Calculated properties

tetragonal Pd₄Nb₃ [I4/mmm] was studied in r²SCAN, where its volume equals 16 Å³ per atom. Within r²SCAN+D4+SOC, monoclinic C₃H₅AuFAs [P2₁/m] is found to have a volume of 10 Å³ per atom. C7H3ClN2O2 [P-1] (at 3 GPa) was studied in rVV10, where its volume equals 11 Å³ per atom. Experiment gives C7H3ClN2O2 (P-1) at ambient pressure a volume of 12.91 Å³/atom (294 K, diffraction). orthorhombic Pb₂CaSrTe₄ [Imma] was studied in r²SCAN, where its volume equals 35 Å³ per atom. Within r²SCAN+SOC, orthorhombic Pd₂Ru₃Sc₆ [Immm] is found to have a volume of 18 Å³ per atom. rhombohedral Ge₄S₂SeTe [R3m] (R3m ordering, 40% unlike pairs) was studied in r²SCAN, where its volume equals 23 Å³ per atom. Within PBEsol, cubic InRhNbLi [F4̄3m] is found to have a volume of 15 Å³ per atom. Within HSE06, tetragonal Zn₂PdIr₂FeTi₂ [P4̄m2] is found to have a volume of 14 Å³ per atom.